DFT results

Within r²SCAN+U, nickel uranium oxide (Ni4UO8) in C2/m is found to have a ρ_calc of 6.62 g/cm^3 and an E_hull (compound itself excluded from the hull) of 213 meV per atom. Within HSE06, Be3Ga2B2S9 in Cc is found to have a computed band gap E_g of 3.91 eV. Within PBEsol against the same mixture, intermetallic Os2TiGa in Fm-3m (compare: mixture) is found to have an energy above the competing phase assemblage at the GGA-PBEsol level of 66 meV per atom. barium gallium telluride (Ba4GaTe5) in C2/m was studied in r2SCAN, where its ρ_calc equals 4.89 g/cm^3, its E_hull (compound itself excluded from the hull) equals 45 meV per atom and its crystal binding energy relative to isolated atoms equals 3.97 eV atom⁻¹. Within r2SCAN, lithium manganese phosphide (LiMnP) in P4_222 is found to have a largest atomic magnetic moment of 3.97 Bohr magnetons, a magnetisation μ_0M of 0.00 T and a min(E_non-FM) − E_FM of -460 meV per magnetic atom. alpha-gold monoselenide in C2/m was studied in r²SCAN+rVV10, where its V/N equals 23.5 Å³/atom. Measurements on AuSe (C2/m) find a volume of 23.11 Å³/atom (diffraction). Within r2SCAN, gallium aluminum oxide (GaAlO3) in R-3 is found to have a rigidity modulus of 127.1 GPa and a Young's modulus E of 325 GPa. Within r2SCAN, MgAl2SiAs4 in I-4 is found to have a net spin moment of 0.00 μB per atom.